Compound & Space group & System & Theory & Mean atomic volume [Å³ per atom] & experiment \\
\hline
monoclinic LaAu₃SiAl & P2/m & uniaxial [100] strain of -3% & optB88-vdW & 20.0 & - \\
rhombohedral dicalcium nitride & R3̄m & - & LDA & 22.3 & volume = 24.02 Å³/atom (298 K, diffraction) \\
cubic Na₂PdI₆ & Fm3̄m & - & PBE & 38.3 & - \\
Ba3SrNb2O9 & P-3m1 & - & PBE & 16.1 & Ba3SrNb2O9 (P63/mmc): volume = 16.33 Å³/atom (diffraction) \\
tetragonal Pb₃C₂Ge & I4̄m2 & - & revPBE & 22.9 & - \\
monoclinic MoCrSb₄ & P2/m & (001)-plane biaxial strain: -0.5% & PET-OMat-S (machine-learned potential) & 23.2 & - \\
cubic Pr₃InC & Pm3̄m & - & PBE & 25.7 & - \\
cubic nickel & Fm3̄m & - & revPBE & 11.1 & volume = 10.94 Å³/atom (diffraction) \\